[rVV10] CdPbSeTe in R3m: elastic stiffness constant C33 = 27.92 GPa, elastic stiffness constant C44 = 1.39 GPa
[DFT (PBE)] TlAg in P4/mmm: elastic stiffness constant C33 = 46.75 GPa, elastic stiffness constant C44 = 4.32 GPa, Poisson's ratio (Voigt–Reuss–Hill average) = 0.456, v_L (polycrystal) = 2.039 km/s, aggregate shear-wave velocity V_S = 0.583 km/s, Debye temperature derived from elastic moduli = 68.75 K
[DFT (PBE)] Ba2PbSn3O9 in P4/mmm: elastic stiffness constant C33 = 254.5 GPa, elastic stiffness constant C44 = 83.06 GPa, Poisson's ratio (Voigt–Reuss–Hill average) = 0.245, v_L (polycrystal) = 5.762 km/s, aggregate shear-wave velocity V_S = 3.347 km/s, Debye temperature derived from elastic moduli = 454.4 K
[DFT (r2SCAN)] B2SbAs in P-4m2: elastic stiffness constant C33 = 240.0 GPa, elastic stiffness constant C44 = 125.5 GPa, Poisson's ratio (Voigt–Reuss–Hill average) = 0.152, empirically estimated Vickers hardness = 16.35 GPa, v_L (polycrystal) = 6.800 km/s, aggregate shear-wave velocity V_S = 4.356 km/s
[DFT (LDA)] wurtzite AlN in P63mc: elastic stiffness constant C33 = 369.9 GPa, elastic stiffness constant C44 = 115.2 GPa, Poisson's ratio (Voigt–Reuss–Hill average) = 0.255, empirically estimated Vickers hardness = 18.69 GPa, v_L (polycrystal) = 10.65 km/s, aggregate shear-wave velocity V_S = 6.112 km/s; vs experiment: C33 390 GPa (wurtzite, 300 K), C44 122.9 GPa (wurtzite), Poisson's ratio 0.24 (ceramic, 298 K, hot-pressed), Knoop hardness 1200 kgf/mm² (ceramic, 100 g load), longitudinal speed of sound 10.4 km/s, transverse speed of sound 6280 m/s (ceramic)
[DFT (PBEsol)] HgCdMgSe3 in P3m1: elastic stiffness constant C33 = 76.19 GPa, elastic stiffness constant C44 = 12.64 GPa, Poisson's ratio (Voigt–Reuss–Hill average) = 0.366, v_L (polycrystal) = 3.481 km/s, aggregate shear-wave velocity V_S = 1.602 km/s, Debye temperature derived from elastic moduli = 177.7 K
[DFT (r2SCAN)] GaCu2ScO4 in P-3m1: elastic stiffness constant C33 = 450.2 GPa, elastic stiffness constant C44 = 25.71 GPa, Poisson's ratio (Voigt–Reuss–Hill average) = 0.347, v_L (polycrystal) = 6.552 km/s, aggregate shear-wave velocity V_S = 3.173 km/s, Debye temperature derived from elastic moduli = 466.3 K
[r2SCAN+rVV10] trigonal Se in P3221: elastic stiffness constant C33 = 90.58 GPa, elastic stiffness constant C44 = 22.20 GPa, Poisson's ratio (Voigt–Reuss–Hill average) = 0.271; vs experiment: C33 74.1 GPa, C44 14.9 GPa (hexagonal, single crystal, 300 K), Poisson's ratio 0.27 (trigonal, isotropic value calculated from elastic data)
[PBE+D3(BJ)] GaS in P63mc: elastic stiffness constant C33 = 37.67 GPa, elastic stiffness constant C44 = 10.15 GPa
[r2SCAN+D3(BJ)-ATM] LuSc2LaO6 in R3: elastic stiffness constant C33 = 191.3 GPa, elastic stiffness constant C44 = 74.98 GPa
[DFT (PBE)] CuNaAs in P63/mmc: elastic stiffness constant C33 = 37.15 GPa, elastic stiffness constant C44 = 11.05 GPa, Poisson's ratio (Voigt–Reuss–Hill average) = 0.295, v_L (polycrystal) = 3.970 km/s, aggregate shear-wave velocity V_S = 2.142 km/s, Debye temperature derived from elastic moduli = 257.1 K
[DFT (PBEsol)] Cu2ThGe2 in P4/nmm: elastic stiffness constant C33 = 165.4 GPa, elastic stiffness constant C44 = 74.82 GPa, Poisson's ratio (Voigt–Reuss–Hill average) = 0.316, v_L (polycrystal) = 4.533 km/s, aggregate shear-wave velocity V_S = 2.353 km/s, Debye temperature derived from elastic moduli = 304.1 K
[DFT (PBE)] SnGe2S3 in P3m1: elastic stiffness constant C33 = 35.10 GPa, elastic stiffness constant C44 = 27.56 GPa, Poisson's ratio (Voigt–Reuss–Hill average) = 0.251, v_L (polycrystal) = 3.874 km/s, aggregate shear-wave velocity V_S = 2.233 km/s, Debye temperature derived from elastic moduli = 260.9 K
[GFN1-xTB (tight binding)] Mo2WNbS8 in P3m1: elastic stiffness constant C33 = 89.73 GPa, elastic stiffness constant C44 = 4.44 GPa
[DFT (PBE)] LiY6Sc in P-6m2: elastic stiffness constant C33 = 71.12 GPa, elastic stiffness constant C44 = 11.15 GPa
[DFT (PBE)] ordered GaP0.5As0.5 in P3m1: elastic stiffness constant C33 = 154.7 GPa, elastic stiffness constant C44 = 36.68 GPa, Poisson's ratio (Voigt–Reuss–Hill average) = 0.231, empirically estimated Vickers hardness = 6.770 GPa, v_L (polycrystal) = 5.287 km/s, aggregate shear-wave velocity V_S = 3.129 km/s
[DFT (LDA)] GaSe in P-6m2: elastic stiffness constant C33 = 29.48 GPa, elastic stiffness constant C44 = 9.18 GPa; vs experiment: C33 34 GPa (295 K, ultrasound), C44 10.4 GPa (Brillouin scattering by Chiang et al.)
[DFT (PBEsol)] NbN in I41md: elastic stiffness constant C33 = 654.8 GPa, elastic stiffness constant C44 = 227.8 GPa, Poisson's ratio (Voigt–Reuss–Hill average) = 0.204, v_L (polycrystal) = 8.983 km/s, aggregate shear-wave velocity V_S = 5.477 km/s, Debye temperature derived from elastic moduli = 818.5 K; vs experiment: NbN (hexagonal epsilon-NbN, P63/mmc): Poisson's ratio 0.272 (ceramic, 300 K, ultrasonic interferometry), longitudinal speed of sound 8.77 km/s (ceramic, 300 K, ultrasonic interferometry), transverse speed of sound 4.91 km/s (ceramic, 300 K, ultrasonic interferometry), Debye temperature 738 K (ceramic, 300 K, from elastic constants, ultrasonic interferometry)
[DFT (r2SCAN)] ordered Hf0.5Zr0.5S2 in I-4m2: elastic stiffness constant C33 = 47.41 GPa, elastic stiffness constant C44 = 26.00 GPa, Poisson's ratio (Voigt–Reuss–Hill average) = 0.256, v_L (polycrystal) = 4.760 km/s, aggregate shear-wave velocity V_S = 2.727 km/s, Debye temperature derived from elastic moduli = 313.4 K
[PBE+D3(BJ)] SnSSe in P3m1, at the lattice parameters of ZrSSe: elastic stiffness constant C33 = 42.79 GPa, elastic stiffness constant C44 = 12.37 GPa
[DFT (PBEsol)] GaBSb2 in P3m1: elastic stiffness constant C33 = 170.5 GPa, elastic stiffness constant C44 = 35.52 GPa, Poisson's ratio (Voigt–Reuss–Hill average) = 0.263, empirically estimated Vickers hardness = 5.887 GPa, v_L (polycrystal) = 4.525 km/s, aggregate shear-wave velocity V_S = 2.568 km/s
[DFT (PBE)] ordered CuIn0.5Ga0.5O2 in P-6m2: elastic stiffness constant C33 = 368.9 GPa, elastic stiffness constant C44 = 23.63 GPa
[DFT (LDA)] InBNSb in P3m1: elastic stiffness constant C33 = 248.9 GPa, elastic stiffness constant C44 = 32.29 GPa, Poisson's ratio (Voigt–Reuss–Hill average) = 0.287, v_L (polycrystal) = 5.139 km/s, aggregate shear-wave velocity V_S = 2.809 km/s, Debye temperature derived from elastic moduli = 364.5 K
[DFT (r2SCAN)] Zn2MgS3 in P3m1: elastic stiffness constant C33 = 130.2 GPa, elastic stiffness constant C44 = 23.53 GPa
[DFT (r2SCAN)] YScO3 in R-3: elastic stiffness constant C33 = 221.8 GPa, elastic stiffness constant C44 = 76.13 GPa, Poisson's ratio (Voigt–Reuss–Hill average) = 0.307, v_L (polycrystal) = 7.551 km/s, aggregate shear-wave velocity V_S = 3.984 km/s, Debye temperature derived from elastic moduli = 562.5 K
[DFT (PBEsol)] Li2AgN in P4/mmm: elastic stiffness constant C33 = 257.6 GPa, elastic stiffness constant C44 = 15.29 GPa, Poisson's ratio (Voigt–Reuss–Hill average) = 0.279, v_L (polycrystal) = 4.999 km/s, aggregate shear-wave velocity V_S = 2.767 km/s, Debye temperature derived from elastic moduli = 367.1 K
[DFT (PBE)] Sc2GaAlO6 in R3, on the lattice of Sc2InAlO6: elastic stiffness constant C33 = 168.3 GPa, elastic stiffness constant C44 = 38.94 GPa, Poisson's ratio (Voigt–Reuss–Hill average) = 0.283, v_L (polycrystal) = 6.454 km/s, aggregate shear-wave velocity V_S = 3.550 km/s, Debye temperature derived from elastic moduli = 523.7 K
[DFT (PBEsol)] Rb2Sn2O5 in P4/mmm: elastic stiffness constant C33 = 101.8 GPa, elastic stiffness constant C44 = 34.74 GPa, Poisson's ratio (Voigt–Reuss–Hill average) = 0.306
[PBE+D3(BJ)] 1T-HfS2 in P-3m1: elastic stiffness constant C33 = 44.17 GPa, elastic stiffness constant C44 = 12.21 GPa, Poisson's ratio (Voigt–Reuss–Hill average) = 0.211
[DFT (PBEsol)] KLaHf2O6 in P4/mmm: elastic stiffness constant C33 = 380.6 GPa, elastic stiffness constant C44 = 76.56 GPa, Poisson's ratio (Voigt–Reuss–Hill average) = 0.270, v_L (polycrystal) = 6.331 km/s, aggregate shear-wave velocity V_S = 3.554 km/s, Debye temperature derived from elastic moduli = 493.6 K
[DFT (r2SCAN)] ordered CdSe0.5Te0.5 in R3m: elastic stiffness constant C33 = 73.43 GPa, elastic stiffness constant C44 = 12.44 GPa, Poisson's ratio (Voigt–Reuss–Hill average) = 0.354, v_L (polycrystal) = 3.388 km/s, aggregate shear-wave velocity V_S = 1.611 km/s, Debye temperature derived from elastic moduli = 170.0 K
[r2SCAN+D3(BJ)] VGaRb4F12 in P-3m1: elastic stiffness constant C33 = 24.73 GPa, elastic stiffness constant C44 = 10.35 GPa